DFT results

Q: What does r2SCAN give for ScTi4N5 (scandium titanium nitride) (C2/m)?
A: The calculated band gap Eg is 0.00 eV.

Q: What does HSE06 give for RaSiN2 (Cmce)?
A: The calculated band gap Eg is 3.81 eV.

Q: What does HSE06 give for double perovskite InBa2SbO6?
A: The calculated band gap Eg is 2.62 eV.

Experimentally, LiInO2 (I41/amd) has a band gap of 4.0 eV (tetragonal, powder, UV-vis diffuse reflectance).
Q: What does HSE06 give for α-LiFeO2-type lithium indium oxide?
A: The calculated band gap Eg is 3.39 eV.

Q: What does HSE06 give for Na7Al3O8 (sodium aluminum oxide) (P-1)?
A: The calculated band gap Eg is 4.57 eV.

Task: estimate the HSE06 result for aluminum thiophosphate (P222).
Answer: calculated band gap Eg 3.67 eV

Task: estimate the r2SCAN result for Ti4GeN3 (P63/mmc).
Answer: calculated band gap Eg 0.00 eV

Q: What does r2SCAN give for ZnBe3Te4 (I-42m)?
A: The calculated band gap Eg is 2.38 eV.

Q: What does HSE06 give for aluminum antimonate (Cmmm)?
A: The calculated band gap Eg is 3.82 eV.

Task: estimate the r2SCAN+rVV10 result for Rb3HTe (Pm-3m).
Answer: calculated band gap Eg 3.20 eV

Q: What does HSE06 give for Y3ONS2 (C2/m)?
A: The calculated band gap Eg is 3.23 eV.

In the lab, YScO3 (amorphous) shows a band gap of 6.0 eV (film).
Q: What does DD-RSH-CAM with spin-orbit coupling give for perovskite yttrium scandate?
A: The calculated band gap Eg is 7.73 eV.

Task: estimate the r2SCAN result for elpasolite AlLiK2F6.
Answer: calculated band gap Eg 8.89 eV

Task: estimate the r2SCAN result for Co5Li2GeB2 (P4/mbm).
Answer: calculated band gap Eg 0.00 eV

Q: What does r2SCAN give for distrontium germanide (Fm-3m)?
A: The calculated band gap Eg is 0.56 eV.

Q: What does r2SCAN+rVV10 give for ordered In0.2Al0.8Sb (Imm2)?
A: The calculated band gap Eg is 1.28 eV.

Task: estimate the HSE06 result for pyrochlore neodymium zirconate (remark: 4f levels left out).
Answer: calculated band gap Eg 5.11 eV

Task: estimate the HSE06 result for Ga4SnO8 (gallium tin oxide) (C2/m).
Answer: calculated band gap Eg 4.05 eV

Task: estimate the r2SCAN result for FeCo3B4 (Pm).
Answer: calculated band gap Eg 0.00 eV

Task: estimate the HSE06 result for CuZn2AlTe4 (I-42m).
Answer: calculated band gap Eg 2.26 eV

Q: What does HSE06 give for calcium orthogermanate (Pnma)?
A: The calculated band gap Eg is 5.46 eV.

Q: What does r2SCAN give for TiRe3 intermetallic (Immm)?
A: The calculated band gap Eg is 0.00 eV.

Task: estimate the r2SCAN result for Hf3TiN (hafnium titanium nitride) (C2/m).
Answer: calculated band gap Eg 0.00 eV

Task: estimate the r2SCAN+rVV10 result for MgGeAsP (I212121).
Answer: calculated band gap Eg 1.54 eV